DFT results

[r²SCAN+U] Li2AlCrO4 in Pc: maximum local magnetic moment = 2.37 μB, magnetic polarization J = 0.00 T, energy by which FM order is favored over the best competing order = -95 meV per magnetic atom
[r²SCAN+U] triclinic Ni3AsO6 in P1: maximum local magnetic moment = 1.68 μB, magnetic polarization J = 0.00 T, energy by which FM order is favored over the best competing order = -2 meV per magnetic atom
[DFT-r2SCAN] tetragonal CaMnSn in P4/nmm: average volume per atom = 25 Å^3/atom; vs observed: volume 25.16 Å³/atom (diffraction)
[DFT-r2SCAN] orthorhombic Cs2CrTe2 in Ibam: net magnetization = 0.8 μB per atom
[r²SCAN+rVV10] tetragonal Na2ZnCl4 (sodium tetrachlorozincate) in I-42m: calculated density = 2.10 g/cm³, energy relative to competing phases = 78 meV/atom, cohesive energy = 3.08 eV atom⁻¹
[DFT-r2SCAN] hexagonal GdOs3BeB in P63/mmc: G-modulus = 81 GPa, Young's modulus = 218 GPa
[r²SCAN0] monoclinic CsLiSO4 (lithium caesium sulphate) in P21/c: ΔHf = -2.1 eV atom⁻¹
[DFT-r2SCAN] orthorhombic Mn5Au3Ga in Amm2: stabilization energy of the best altermagnetic state over the best non-altermagnetic state = 10.7 meV per magnetic atom, avg. altermagnetic splitting ΔE_avg = 0.027 eV, maximum altermagnetic spin splitting = 0.20 eV, current spin polarization P (maximized over direction) = 2 %
[DFT-PBE] anhydrite III (anhydrous calcium sulfate) in P6222: net magnetization = 0.0 μB per atom
[PBEsol+DMFT at 600 K with a fixed double counting, paramagnetic] tetragonal MgMnFe2As2 in P4mm, double counting: fixed, kelvin: 600: computed paramagnetic-phase band gap from dynamical mean-field theory = 0.0 eV, maximum persistent local moment μ_loc (one Cartesian component, paramagnetic DMFT) = 3.6 μB, largest instantaneous local magnetic moment along one axis from DMFT = 3.76 μB
[DFT-PBE] trigonal Mg2Pt2Sn in P3m1: net magnetization = 0.0 μB per atom
[r²SCAN+U] orthorhombic Mn3Ti3O8 in P2221: net magnetization = 0.2 μB per atom
[DFT-PBE] Ta6CoGe2 in I4/mcm: calculated density = 14.38 g/cm³, cohesive energy = 7.16 eV atom⁻¹, density of states at the Fermi level = 0.48 per eV per atom
[DFT-r2SCAN] cubic ZrW2 in Fd-3m: G-modulus = 93 GPa, Young's modulus = 245 GPa
[DFT-PBEsol] HfZrN3 in C2/m: PBEsol temperature derivative of pressure at constant volume and 300 K = 4.60 MPa/K
[DFT-r2SCAN] tetragonal Mn6B2H in I4/mcm: average volume per atom = 10 Å^3/atom
[r²SCAN+rVV10] hexagonal VI3 (vanadium(III) iodide) in P63/mcm (remark: the magnetic order is undecided): net magnetization = 0.5 μB per atom; vs observed: VI3 (R-3): saturation moment per atom 0.3 μB (magnetization)
[DFT-HSE06] tetragonal InAsS4 in I-4: computed smallest direct gap = 3.36 eV
[r²SCAN+rVV10] tetragonal PdPtAg2Cd4 in P4mm: G-modulus = 33.7 GPa, Young's modulus = 92.2 GPa
[DFT-r2SCAN] Lu2ZnS4 in Fd-3m: ΔHf = -1.9 eV atom⁻¹
[rev-vdW-DF2] orthorhombic LiClO4 (lithium perchlorate) in Cmcm: ΔHf = -0.6 eV atom⁻¹; vs observed: LiClO4 (Pnma): formation enthalpy -381 kJ/mol (298.15 K)
[DFT-r2SCAN] hexagonal GdRhC6 in P6/mmm (remark: the magnetic order is undecided): maximum local magnetic moment = 7.03 μB, magnetic polarization J = 0.88 T, absolute DOS spin polarization at EF = 9 %, energy by which FM order is favored over the best competing order = 1 meV per magnetic atom
[DFT-PBE] monoclinic Fe3Sb2S4 in P21/c: maximum local magnetic moment = 0.91 μB, magnetic polarization J = 0.00 T, absolute DOS spin polarization at EF = 0.0 %, energy by which FM order is favored over the best competing order = -8 meV per magnetic atom
[DFT-r2SCAN] orthorhombic MnCo2H3 in Cmmm: maximum local magnetic moment = 2.88 μB, magnetic polarization J = 1.76 T, absolute DOS spin polarization at EF = 22 %, energy by which FM order is favored over the best competing order = 52 meV per magnetic atom
[r²SCAN+U] orthorhombic Li2NiF5 in Immm: calculated density = 3.17 g/cm³
[DFT-HSE06] rhombohedral CuBeScTe3 in R3m: computed band gap = 0.9 eV
[DFT-r2SCAN] Pb4MgTi2WO12 in I4/mmm: net magnetization = 0.0 μB per atom
[DFT-PBE] CsYSn2S6 in P63/mcm: calculated density = 3.30 g/cm³, energy relative to competing phases = -7 meV/atom, cohesive energy = 3.96 eV atom⁻¹
[DFT-r2SCAN] tetragonal Ru2TiSb in I4/mmm: maximum local magnetic moment = 0.47 μB, magnetic polarization J = 0.19 T, absolute DOS spin polarization at EF = 89 %, energy by which FM order is favored over the best competing order = 2 meV per magnetic atom
[DFT-r2SCAN] monoclinic ordered Rb0.5Li0.5BO2 in P21: ΔHf = -2.5 eV atom⁻¹
[r²SCAN+U+rVV10] orthorhombic WNCl2 in Imm2: ΔHf = -0.6 eV atom⁻¹
[r²SCAN+rVV10] Nb2AlC in R-3m: ΔHf = -0.5 eV atom⁻¹